[HSE06] Si₂CN₄ in Pc, monoclinic: calculated maximum gap around the Fermi energy = 5.785 eV, calculated E_gap (HOMO-LUMO) = 5.785 eV
[HSE06] Ca₂Ga₂O₅ in Ima2, orthorhombic: calculated maximum gap around the Fermi energy = 4.023 eV, calculated E_gap (HOMO-LUMO) = 4.023 eV
[r²SCAN] In₆P₂As₃Sb in Pmm2, orthorhombic, neutral indium vacancy (site 2 of 4), 24-atom cell: calculated maximum gap around the Fermi energy = 0.359 eV, calculated E_gap (HOMO-LUMO) = 0.000 eV
[GAM] ordered Hf₀.₅Ti₀.₅SiO₄ in Cm, monoclinic: calculated maximum gap around the Fermi energy = 2.451 eV, calculated E_gap (HOMO-LUMO) = 2.451 eV
[r²SCAN] PbCd₂Te₃ in Pmn2₁, orthorhombic, neutral cadmium on the tellurium site (next to 1 Cd and 3 Pb), 24-atom cell: calculated maximum gap around the Fermi energy = 0.770 eV, calculated E_gap (HOMO-LUMO) = 0.770 eV
[HSE06] Ag₂AuGaF₆ in C2/m, monoclinic, neutral gold on the silver site, 30-atom cell: calculated maximum gap around the Fermi energy = 2.234 eV, calculated E_gap (HOMO-LUMO) = 2.234 eV
[DD-RSH-CAM] AgNCO in P2₁/m, monoclinic, nickel substituting for silver, 1 in 8 (remark: doubtful): calculated maximum gap around the Fermi energy = 4.376 eV
[r2SCAN0] LaScFe₂O₆ in R3, rhombohedral, neutral scandium on the iron site (site 1 of 2), 40-atom cell (remark: doubtful): calculated maximum gap around the Fermi energy = 4.220 eV, calculated E_gap (HOMO-LUMO) = 4.220 eV, total magnetization of the cell = 25 μB, maximum site-projected spin moment = 4.285 μB
[WC] MgHgZnTe₃ in Cm, monoclinic, copper substituting for mercury, 1 in 6: calculated maximum gap around the Fermi energy = 0.887 eV, calculated E_gap (HOMO-LUMO) = 0.000 eV
[DSH] ordered K₀.₅Na₀.₅MgBi in P4mm, tetragonal: calculated maximum gap around the Fermi energy = 0.869 eV, calculated E_gap (HOMO-LUMO) = 0.869 eV
[GGA-PBEsol] chalcopyrite CuAlS₂, silver substituting for aluminum, 1 in 10: calculated maximum gap around the Fermi energy = 1.648 eV, calculated E_gap (HOMO-LUMO) = 0.000 eV; vs experimental value: undoped CuAlS2 (chalcopyrite, I-42d): band gap 3.49 eV
[HSE06] Sc2InF7 in Cmmm, neutral F interstitial, 30-atom cell: calculated maximum gap around the Fermi energy = 2.678 eV, calculated E_gap (HOMO-LUMO) = 1.966 eV, total magnetization of the cell = 1 μB, maximum site-projected spin moment = 0.270 μB
[HSE06] cubic KTaO₃, sulfur substituting for oxygen, 4.17% S: calculated maximum gap around the Fermi energy = 3.077 eV, calculated E_gap (HOMO-LUMO) = 3.077 eV; vs experimental value: undoped KTaO3 (perovskite, Pm-3m): band gap 3.6 eV
[HSE06] Sb4O5Cl2 in P21/c, Se substituting for Cl, 1 in 8: calculated maximum gap around the Fermi energy = 2.136 eV, calculated E_gap (HOMO-LUMO) = 1.252 eV, total magnetization of the cell = 1 μB, maximum site-projected spin moment = 0.478 μB; vs experimental value: undoped Sb4O5Cl2 (monoclinic, P21/c): band gap 3.36 eV (powder, UV-vis diffuse reflectance)
[HSE12] CdZn₅S₆ in Cm, monoclinic: calculated maximum gap around the Fermi energy = 3.457 eV, calculated E_gap (HOMO-LUMO) = 3.457 eV
[HSE06] CuBC₄N₄ in P4̄3m, cubic: calculated maximum gap around the Fermi energy = 4.829 eV, calculated E_gap (HOMO-LUMO) = 4.829 eV